| compound | symmetry | system | functional | result | lab value |
|---|---|---|---|---|---|
| Ga<sub>4</sub>AlPN<sub>6</sub> | R3, #146 | - | r2SCAN+rVV10 | hole mass (harmonic mean over directions) 1.225 m_e | - |
| Pb<sub>2</sub>AgCuS<sub>2</sub>F<sub>2</sub> | P-4m2, #115 | - | HSE | energy of formation -1.08 eV per atom | - |
| Mn5Co6Zn | Cmmm | - | r²SCAN | density of states within about 0.4 eV of the Fermi level 0.830 states/eV per atom; spin polarisation near the Fermi level 34.87 %; largest spin moment on one atom 3.059 μB | - |
| Mg2CdGeS4 | Cm | +3% biaxial strain in the (001) plane, other dimensions held | r2SCAN+rVV10 | calculated band gap 0.40 eV | - |
| HfTaSe4 | P-3m1 | - | LDA | density of states within about 0.2 eV of the Fermi level 0.424 states/eV per atom | - |
| Sn2H2Cl4 | P21/c | -1% biaxial strain in the (001) plane | r2SCAN+rVV10 | volume 24.5 Å³ per atom | - |
| CaSc<sub>2</sub>O<sub>4</sub> | Pnma, #62 | - | PBE0 | calculated smallest direct gap 5.957 eV | - |
| Ni<sub>3</sub>Fe | Pmmm, #47 | - | GGA-PBEsol | volume 10.6 Å³ per atom | Ni3Fe (Pm-3m): volume 11.14 Å³/atom (diffraction) |